Ag₃C₂O₆ in P-1, No. 2 (temp. 300 K) was studied in r²SCAN+rVV10, where its median speed of the phonons responsible for heat conduction along the easiest heat-flow direction equals 1.7 km/s and its median τ of heat-carrying phonons along the κ_max direction equals 3.3 ps. Sr3GdRhO6 in R-3c (at 600 K) was studied in r2SCAN, where its phonon frequency at which cumulative κ_lat reaches 50% of the total equals 66 cm-1 and its phonon frequency at which cumulative κ_lat reaches 90% of the total equals 181 cm-1. La₂Li₂O₁₀Ti₃ in I4/mmm, No. 139 was studied in r2SCAN (remark: has imaginary modes), where its lowest phonon frequency ω_min (imaginary shown as negative) equals -191 cm-1, its highest lattice vibrational frequency equals 888 cm-1 and its highest zone-centre LO frequency equals 888 cm-1. Within r²SCAN+rVV10, AsHgInSe in R3m, No. 160 (temp. 300 K) is found to have a median free path ℓ of the phonons that carry heat of 11 nm, a median group velocity vg of the heat carriers of 1.5 km/s and a median heat-carrier lifetime of 7.1 ps. Within r²SCAN+U, SrMgNiF6 in P-31c is found to have an rms vibrational amplitude of strontium in the c direction at 298 K of 0.080 Å, a u_rms,⊥c(Sr, 298 K) of 0.099 Å, an rms vibrational amplitude of magnesium in the c direction at 298 K of 0.102 Å, a u_rms,⊥c(Mg, 298 K) of 0.087 Å, an rms vibrational amplitude of nickel in the c direction at 298 K of 0.098 Å and a u_rms,⊥c(Ni, 298 K) of 0.083 Å. SrCu2GeS4 in C2 was studied in r2SCAN, where its averaged Sr self-IFC equals 54 N/m, its averaged Cu self-IFC equals 73 N/m, its averaged Ge self-IFC equals 253 N/m and its averaged S self-IFC equals 140 N/m. Within r²SCAN+SOC, hole carriers in Bi₂O₂S in I4/mmm, No. 139 (remark: The undoped crystal's own electrons and holes change the coefficient by 10 μV/K or more up to 10¹⁹ per cm³ at 900 K, and the second set's often at heavier doping and lower temperature too. Those values hang on the gap, and on giving electrons and holes the same relaxation time. r2SCAN usually makes a gap too narrow. HSE06 gives these bands a gap of 1.27 eV) is found to have a Seebeck coefficient at 300 K and a carrier concentration of 1e+18 cm⁻³ of 804 uV/K, a Seebeck coefficient at 300 K and a carrier concentration of 1e+19 cm⁻³ of 605 uV/K, a Seebeck coefficient at 300 K and a carrier concentration of 1e+20 cm⁻³ of 407 uV/K and a Seebeck coefficient at 300 K and a carrier concentration of 1e+21 cm⁻³ of 206 uV/K. Within r²SCAN+rVV10 and r²SCAN, C₁₄H₂₀Cl₂N₂Na₂O₇S₂ in C2, No. 5 is found to have an electron polaron coupling constant α of 4.94, a binding energy of the electron polaron of 220 meV and an average longitudinal optical (LO) phonon energy of 41 meV. GdO2 in C2/m was studied in r²SCAN and HSE06, where its highest LO frequency of the IR-active modes equals 573 cm-1. Electrons in the conduction band of C₆H₃Li₂N₃O₇ in P2₁, No. 4 was studied in r²SCAN+SOC, where its Seebeck coefficient at 300 K and a carrier concentration of 1e+18 cm⁻³ equals -683 uV/K, its Seebeck coefficient at 300 K and a carrier concentration of 1e+19 cm⁻³ equals -485 uV/K, its Seebeck coefficient at 300 K and a carrier concentration of 1e+20 cm⁻³ equals -287 uV/K and its Seebeck coefficient at 300 K and a carrier concentration of 1e+21 cm⁻³ equals -100 uV/K. Within r2SCAN, wurtzite-derived β-CuGaO₂ is found to have a highest lattice vibrational frequency of 711 cm-1, a highest zone-centre LO frequency of 711 cm-1, a centroid of the phonon DOS of 309 cm-1, a θD (from mean phonon frequency) of 592 K, a largest gap in the vibrational density of states (VDOS) of 103 cm-1 and a vibrational zero-point energy of 57.4 meV/atom. Within r²SCAN+SOC, electrons in the conduction band of Cl₃GeRb in P2₁/m, No. 11 is found to have a Seebeck coefficient at 300 K and a carrier concentration of 1e+18 cm⁻³ of -616 uV/K, a Seebeck coefficient at 300 K and a carrier concentration of 1e+19 cm⁻³ of -419 uV/K, a Seebeck coefficient at 300 K and a carrier concentration of 1e+20 cm⁻³ of -230 uV/K and a Seebeck coefficient at 300 K and a carrier concentration of 1e+21 cm⁻³ of -101 uV/K. N₅Ta₄ in I4/m, No. 87 was studied in PBEsol+SOC, where its superconducting energy gap equals 0.82 meV, its superconducting gap spread equals 45 %, its λL equals 47 nm, its ξ equals 130 nm, its electronic specific heat coefficient γ including electron-phonon enhancement equals 6.0 mJ/(K² mol of formula units) and its density of states at the Fermi level for both spins equals 0.17 per eV per atom. Within r2SCAN, KNaNbOF5 in P4/nmm is found to have an averaged K self-IFC of 36 N/m, an averaged Na self-IFC of 61 N/m, an averaged Nb self-IFC of 703 N/m, an averaged O self-IFC of 286 N/m and an averaged F self-IFC of 120 N/m. Within r²SCAN+SOC, AsGe₂Hg₂P₃ in C2, No. 5 (remark: The undoped crystal's own electrons and holes change the coefficient by 10 μV/K or more up to 10¹⁸ per cm³ at 300 K, up to 10¹⁹ at 600 K and up to 10¹⁹ at 900 K, and the second set's often at heavier doping and lower temperature too. Those values, of which some even have their sign reversed, hang on the gap, and on giving electrons and holes the same relaxation time. r2SCAN usually makes a gap too narrow. HSE06 gives these bands a gap of 0.49 eV) is found to have an undoped thermopower at 300 K with ∇T along the direction of best electrical conduction of -85 uV/K, an undoped thermopower at 600 K with ∇T along the direction of best electrical conduction of -71 uV/K, an undoped thermopower at 900 K with ∇T along the direction of best electrical conduction of -59 uV/K, a zero-doping Seebeck coefficient at 300 K in the second most conductive principal direction of -146 uV/K, a zero-doping Seebeck coefficient at 600 K in the second most conductive principal direction of -84 uV/K and a zero-doping Seebeck coefficient at 900 K in the second most conductive principal direction of -67 uV/K. Experiment gives AuCaIn2 (Cmcm) a resistivity of 25 μΩ cm (295 K). AuCaIn₂ in Cmcm, No. 63 was studied in PBEsol+SOC, where its electron-phonon resistivity at 300 K equals 17.0 μΩ-cm.